[rVV10] C6H16O14 in P-1, no. 2: mean atomic volume = 7.4 Å3/atom; vs observed: volume = 7.50 Å³/atom (295 K, diffraction)
[GGA-PBEsol] SrAuGe2 in Cmcm, no. 63: mean atomic volume = 22.6 Å3/atom
[GGA-PBEsol] YAuSnS3 in Cmcm, +0.75% biaxial strain in the (001) plane: mean atomic volume = 23.7 Å3/atom
[GGA-PBEsol] TiCrAs2 in Pmc2_1, no. 26: mean atomic volume = 16.0 Å3/atom